Fe (iron) (space group I4/mmm), (001) in-plane biaxial strain of +2%; DFT (LDA); magnetic moment per atom: 0.0 Bohr magnetons per atom; vs lab value: Fe (bct, I4/mmm): saturation moment per atom 2.2 μB (40 K, 0.8 nm film on MgO(001), Au capped, polarised neutron reflection)
WVSe3Te, sheet, on the lattice of WMoSe3Te; DFT-PBE; mean nearest-neighbour (NN) spacing: 2.553 Å; thickness d from the bottommost to the topmost atom: 3.496 Å; mean bond length between the V site and its 6 nearest neighbours: 2.550 Å
Nb$_2$WMo intermetallic (space group Pmm2), (001) in-plane biaxial strain of +1%; DFT-PBE; average DOS within approximately ±0.2 eV of the Fermi level: 0.645 states/eV per atom; E$_{strained}$ − E$_{unstrained}$: 3.067 meV atom⁻¹; mean in-plane stress (negative in compression): 3.078 GPa
bct tin (space group I4/mmm); DFT-PBEsol; second-order elastic constant C$_{13}$: 53.51 GPa; second-order elastic constant C$_{33}$: 74.05 GPa; second-order elastic constant C$_{44}$: 15.05 GPa; VRH Poisson's ratio: 0.394; longitudinal acoustic velocity (polycrystalline average): 3.104 km/s; v$_t$ (polycrystal): 1.297 km/s; vs lab value: Sn (I41/amd): Poisson's ratio 0.36, longitudinal speed of sound 3.3 km/s (isotropic), transverse speed of sound 1.67 km/s (polycrystal, 295 K)